First-principles data

ordered Ge0.5Si0.5O2 (I-4) by r2SCAN -> temperature coefficient of the conduction band edge at 300 K (fixed lattice) -0.54 meV/K, conduction band edge shift due to zero-point motion in a fixed cell -248 meV, electron–phonon renormalisation of the conduction band minimum at 300 K with fixed lattice parameters -350 meV
pyrochlore Y2Pt2O7, negative charge carriers (e⁻) by r²SCAN with spin–orbit coupling -> largest ratio of power factor to scattering time at 300 K 8.5 ×10¹⁰ W/(m K² s), largest ratio of power factor to scattering time at 600 K 21 ×10¹⁰ W/(m K² s), largest ratio of power factor to scattering time at 900 K 32 ×10¹⁰ W/(m K² s)
La2N2Se (C2/c), holes by r²SCAN with spin–orbit coupling (remark: The undoped crystal's own electrons and holes change the coefficient by 10 μV/K or more up to 10¹⁹ per cm³ at 900 K, and the second set's often at heavier doping and lower temperature too. Those values hang on the gap, and on giving electrons and holes the same relaxation time. r2SCAN usually makes a gap too narrow. HSE06 gives these bands a gap of 1.28 eV) -> largest ratio of power factor to scattering time at 300 K 22 ×10¹⁰ W/(m K² s), largest ratio of power factor to scattering time at 600 K 45 ×10¹⁰ W/(m K² s), largest ratio of power factor to scattering time at 900 K 67 ×10¹⁰ W/(m K² s)
Heusler Pd2MnAl (Fm-3m) by r2SCAN -> mean on-site interatomic force constant (IFC) for Pd 100 N/m, mean on-site interatomic force constant (IFC) for Mn 137 N/m, mean on-site interatomic force constant (IFC) for Al 97 N/m
grossite (CaAl4O7) by r2SCAN -> static dielectric constant κ 8.2; vs expt.: static permittivity = 8.45 (powder, microwave dielectric measurement)
BiHfIrO6 (P-31c), at a temperature of 600 K by r2SCAN -> lattice thermal conductivity along the a axis 1.3 W/m-K, κph ∥ b 1.3 W/m-K, κL along c 1.4 W/m-K
CdI2-type MgI2 (P-3m1) by HSE06 -> optical dielectric constant 3.98, index of refraction 2.00, birefringence δ 0.114, sub-gap reflectivity R 0.110, electronic polarizability αe 12.2 Å³ per formula unit
LiLaP4O12 (C2/c) by r2SCAN -> optical dielectric constant 2.60, ε_ionic 3.67, index of refraction 1.61, birefringence δ 0.007, sub-gap reflectivity R 0.055, electronic polarizability αe 19.6 Å³ per formula unit
Cs2HgSe2 (Pbam), at a temperature of 300 K by r²SCAN+rVV10 -> 100 × F_cubic/F_harmonic at classical thermal displacements 27, percentage contribution of four-phonon processes to the scattering of heat-carrying phonons 12, percent of lattice heat conduction due to interband phonon tunneling 16
SrHg2O2Cl2 (P21/c), at 600 K by r2SCAN -> phonon frequency below which 50% of the heat is carried for a grain size of 100 nm 28 cm^-1, phonon frequency below which 90% of the heat is carried for a grain size of 100 nm 101 cm^-1
Cs2LuF5 (C2/m) by r2SCAN -> rms displacement of Cs along the a axis at 298 K 0.131 Å, r.m.s. amplitude of vibration of cesium parallel to the b axis at 298 K 0.141 Å, Cs c-axis RMS displacement at 298 K 0.140 Å, rms displacement of Lu along the a axis at 298 K 0.108 Å, r.m.s. amplitude of vibration of lutetium parallel to the b axis at 298 K 0.099 Å, Lu c-axis RMS displacement at 298 K 0.101 Å
rutile SnO2 by r2SCAN -> static dielectric constant κ 11.1; vs expt.: static permittivity = 14 (cassiterite, natural mineral, dielectric-liquid separation method)
HfSnO4 (I41md), negative charge carriers (e⁻) by r²SCAN with spin–orbit coupling -> thermopower at 300 K for a doping level of 1e+18 cm⁻³ -360 μV K⁻¹, thermopower at 300 K for a doping level of 1e+19 cm⁻³ -174 μV K⁻¹, thermopower at 300 K for a doping level of 1e+20 cm⁻³ -50 μV K⁻¹
Ag2NiGeS4 (P1) by r2SCAN -> vibrational Helmholtz free energy at 50 K 34 meV atom⁻¹, vibrational Helmholtz free energy at 100 K 29 meV atom⁻¹, vibrational Helmholtz free energy at 200 K 8 meV atom⁻¹, vibrational Helmholtz free energy at 298 K -23 meV atom⁻¹, vibrational Helmholtz free energy at 600 K -160 meV atom⁻¹, vibrational Helmholtz free energy at 1000 K -400 meV atom⁻¹
LiUO2(AsO4)·4H2O (P4/n), negative charge carriers (e⁻) by r²SCAN with spin–orbit coupling (remark: The electrons are so heavy that they may hop rather than move in bands, which the calculation assumes) -> thermopower at 300 K for a doping level of 1e+18 cm⁻³ -802 μV K⁻¹, thermopower at 300 K for a doping level of 1e+19 cm⁻³ -603 μV K⁻¹, thermopower at 300 K for a doping level of 1e+20 cm⁻³ -404 μV K⁻¹, thermopower at 300 K for a doping level of 1e+21 cm⁻³ -200 μV K⁻¹
BaAg2GeS4 (I-42m) by HSE06 with spin–orbit coupling -> intrinsic Seebeck coefficient at 900 K with DOS scattering -807 μV K⁻¹